Simulation summary

r2SCAN+rVV10 gives OsSbTe in P21 a calculated band gap of 1.1 eV.
HSE06+D3 gives SrSbS₂F in Pnma a calculated band gap of 0.7 eV.
r2SCANh predicts that alpha-Sr₂CrO₄ in I4/mmm has a calculated band gap of 1.3 eV. In the lab, Sr2CrO4 (I4/mmm) shows a band gap of 0.3 eV (film, in-plane optical conductivity).
HSE06 gives Th₂Pt₂Cd in P4/mbm a calculated band gap of 0.0 eV.
r²SCAN gives YFe₃Al₂ in P6/mmm a calculated band gap of 0.0 eV.
r2SCAN+U gives Ag₂HfVO₅ in C2/c a calculated band gap of 0.4 eV.
r2SCAN+rVV10 predicts that MoTcBr₇ in P2/c has a calculated band gap of 1.1 eV.
r2SCAN+rVV10 gives Cu₅AgP₂ in P4/mmm a calculated band gap of 0.0 eV.
HSE06 gives RbKAgO(NO₃) in P4 a calculated band gap of 2.2 eV.
r2SCAN+rVV10 predicts that CrP₂N₅ in P-1 has a calculated band gap of 1.0 eV.
r²SCAN gives SrBr₂ in Pbca a calculated band gap of 5.2 eV.
r²SCAN gives Co₂Cu₃ in R-3m a calculated band gap of 0.0 eV.
r²SCAN gives Heusler Fe₂TiGa a calculated band gap of 0.0 eV.
r2SCAN+rVV10 predicts that AlSiNSeF2 in Pm has a calculated band gap of 1.8 eV.
r²SCAN predicts that Ta₄C₃ in Cmmm (spin polarisation off) has a calculated band gap of 0.0 eV.
HSE06 predicts that CaMg2N2 in P-3m1 has a calculated band gap of 3.2 eV. When it is measured, the band gap is 3.2 eV (trigonal P-3m1, powder, 300 K, diffuse reflectance).
r2SCAN+rVV10 predicts that LaYMgO4 in P21/m has a calculated band gap of 4.2 eV.
r²SCAN predicts that Li₃GeS₂ in R-3m has a calculated band gap of 0.5 eV.
r²SCAN gives Mo2AlC MAX phase in P63/mmc a calculated band gap of 0.0 eV.
HSE06 gives P₄O₉ in P2₁/m a calculated band gap of 6.4 eV.
r2SCAN+U gives Mg2FeAlMo2O8 in Pmma a calculated band gap of 1.6 eV.
HSE06 predicts that B₂₂C₇ in P1 has a calculated band gap of 4.1 eV.
HSE06 gives La₂CuTiO₆ in Pmc2₁ a calculated band gap of 2.3 eV.
HSE06 gives MgSiO₃ in Pnma a calculated band gap of 6.5 eV. In experiments on MgSiO3 (enstatite, Pbca), the band gap is 8.8 eV (300 K, normal-incidence specular reflectance).
r²SCAN predicts that GaSiBO₅ in Cmcm has a calculated band gap of 5.3 eV.
HSE06 gives Zn₃GaN₃ in R3m a calculated band gap of 0.9 eV.
r²SCAN gives HfNi₃ in Pm-3m (spin polarisation off) a calculated band gap of 0.0 eV.
LAK predicts that ordered Cs₀.₅Rb₀.₅K₂P in R-3m has a calculated band gap of 1.9 eV.
r2SCAN+U predicts that HfTi₃O₅ in P-1 has a calculated band gap of 0.9 eV.
r²SCAN gives ScTi2Mn in F-43m a calculated band gap of 0.0 eV.
HSE06 predicts that Cu2BeSiTe4 in I-42m has a calculated band gap of 0.8 eV.
HSE06 gives Li₄SbN₃ in Ibca a calculated band gap of 2.9 eV.